How well do first-principles methods describe (N2H6)Br2·2H2O (P21/c)?

Volume: calculated: r2SCAN+rVV10 10.22 Å³/atom | expt.: 10.50 Å³/atom (223 K, diffraction)